DFT results

MACE-MPA-0 (machine-learned potential) run on trigonal Nb₃CN₂ in P3̄m1, #164 finished: mean atomic volume = 11 Å³ per atom
DFT (PBE) run on KLaZr2O6 in P4/mmm, at 5 GPa finished: mean atomic volume = 14 Å³ per atom
DFT-LDA run on tetragonal TiNiCu in I4mm, #107 finished: mean atomic volume = 12 Å³ per atom
PW91 run on cubic YP in Fm3̄m, #225 finished: mean atomic volume = 23 Å³ per atom; vs experiment: volume = 22.57 Å³/atom (diffraction)
DFT (PBEsol) run on orthorhombic Li₂TaNbO₆ in Amm2, #38, at 10 GPa finished: unit-cell parameter a = 5.624 Å, cell length b = 6.324 Å, length of lattice vector c = 6.974 Å, mass per unit volume = 5.138 g/cm^3, mean nearest-neighbour (NN) spacing = 1.837 Å, shortest bond length from Nb to its first coordination sphere = 1.754 Å
DFT (PBEsol) run on trigonal Co₄Cu₃Al₇ in P3m1, #156 finished: density of states within about 0.4 eV of the Fermi energy = 0.658 states/eV per atom, spin polarisation in the vicinity of the Fermi level = -30.21 %, largest atomic spin magnetic moment = 1.076 μ_B
r2SCAN meta-GGA run on monoclinic Sn₇Ge in Cm, #8 finished: mean atomic volume = 34 Å³ per atom
r2SCAN meta-GGA run on V₅B₂Si T2 phase finished: ΔHf = -0.8 eV per atom
HSE06@PBE run on rutile-type SiO₂, +2.25% shear strain between [001] and [110] finished: calculated Eg = 7.7 eV; vs experiment: unstrained SiO2 (P42/mnm): optical gap = 8.75 eV (single crystal, 290 K, optical absorption threshold)
HSE06 hybrid DFT run on tetragonal In₅P₃As₂ in I4̄m2, #119 finished: calculated Eg = 1.0 eV; vs experiment: In5P3As2 (alloy, F-43m): band gap = 0.93 eV (film, 4 K, photoluminescence)
RPBE run on rhombohedral CdZnO₂ in R3̄m, #166 finished: total energy with respect to the P4/mmm structure = -65.47 meV per atom
DFT-LDA run on tetragonal Hf₃ZrO₈ in P4̄m2, #115 finished: electron effective mass m* = 0.87 m₀
DFT (PBEsol) run on RuRh in C2, at 4 GPa finished: density of states within about 0.2 eV of the Fermi energy = 0.926 states/eV per atom
DFT (PBEsol) run on zinc-blende InP in F4̄3m, #216 finished: mean atomic volume = 25 Å³ per atom; vs experiment: volume = 25.27 Å³/atom (diffraction)
DFT (PBEsol) run on monoclinic HfWO₅ in Cm, #8, +1% biaxial strain in the (100) plane, other dimensions held finished: mean nearest-neighbour (NN) spacing = 1.896 Å, shortest bond length from W to its first coordination sphere = 1.777 Å, longest W bond length in the first coordination shell = 2.167 Å
DFT (PBE) run on HfZrS4 in P2/m, +2% biaxial strain in the (100) plane, other dimensions held finished: calculated minimum vertical band gap = 0.982 eV
PET-OMat-S (machine-learned potential) run on monoclinic Ru₂Ni₂SiGe₃ in Pm, #6 (remark: without LO-TO splitting) finished: maximum zone-center phonon frequency (no LO-TO splitting) = 369 cm⁻¹
DFT (PBE) run on WMo₂ReS₈, two-dimensional structure, -2.4% biaxial strain in its plane finished: mean nearest-neighbour (NN) spacing = 2.391 Å, geometric thickness (center to center of the outermost atoms) = 3.255 Å, shortest bond length from Mo to its first coordination sphere = 2.387 Å, longest Mo bond length in the first coordination shell = 2.444 Å
r2SCAN+rVV10 run on SrCaTi2O6 in P4mm (remark: doubtful: it includes the strain energy of another functional's geometry) finished: ΔHf = -3.5 eV per atom
DFT (PBE) run on tetragonal CuYS₂ in I4̄2d, #122 (remark: doubtful) finished: harmonic mean of the directional hole effective masses = 1.598 m₀
DFT (PBE) run on SnGe in F-43m, at 6 GPa finished: mean atomic volume = 27 Å³ per atom
DFT (PBEsol) run on trigonal Cd₂SSe in P3m1, #156, +1.5% biaxial strain in the (11-20) plane finished: electron effective mass m* = 0.08 m₀
DFT (PBE) run on SnO, two-dimensional structure, +6% biaxial strain in its plane finished: electron affinity (EA) = 2.8 eV
HSEsol run on double perovskite Ba₂InNbO₆ finished: calculated minimum vertical band gap = 5.206 eV